Calculated properties

Sc₂TiP₃ (P-3m1) by DFT (r2SCAN) → volume 17.6 Å³ per atom
rock-salt HgSe (Fm-3m), started as rocksalt by MS2 → volume 23.1 Å³ per atom [experiment: HgSe (F-43m): volume 27.98 Å³/atom (diffraction)]
KYNb₂O₆ (I-42m) by SevenNet-l3i5 (machine-learned potential) → volume 13.0 Å³ per atom
ordered Sn₀.₁Ge₀.₉ (I-4m2) by DFT (r2SCAN) → volume 24.0 Å³ per atom
O (Pnnm) by rev-vdW-DF2 → volume 12.4 Å³ per atom
kesterite-type Cu₂ZnGeTe₄, +0.5% uniaxial strain parallel to [001] by DFT (r2SCAN) → volume 27.2 Å³ per atom
GeSiC (Ima2), P = 4.5 GPa by hybrid DFT (HSE06) → volume 12.9 Å³ per atom
PbZn₃S₂Se₂ (Cmm2) by MACE-MPA-0 (machine-learned potential) → volume 24.9 Å³ per atom
B2 TiIr, P = 8 GPa by SevenNet-0 (machine-learned potential) → volume 14.7 Å³ per atom [experiment: TiIr (P4/mmm) at ambient pressure: volume 15.21 Å³/atom (diffraction)]
CoRu₂Cu (P4/mmm) by PET-OMat-S (machine-learned potential) → volume 12.6 Å³ per atom
1T-NbS₂, P = 2 GPa by GFN1-xTB (tight binding) → volume 15.0 Å³ per atom
HfMn3Zn8 (P3m1) by MACE-MPA-0 (machine-learned potential) → volume 14.8 Å³ per atom
CsCl-type CsBr (Pm-3m), -0.8% biaxial strain in the (110) plane by DFT-PBEsol → volume 37.9 Å³ per atom
Sn₃Ge₂SiN₈ (R3m) by hybrid DFT (HSE06) → volume 11.1 Å³ per atom
HfFeAuSi2 (I-4m2) by DFT (r2SCAN) → volume 14.9 Å³ per atom
PtTa₂Te₆ (C2/m) by rev-vdW-DF2 → volume 26.5 Å³ per atom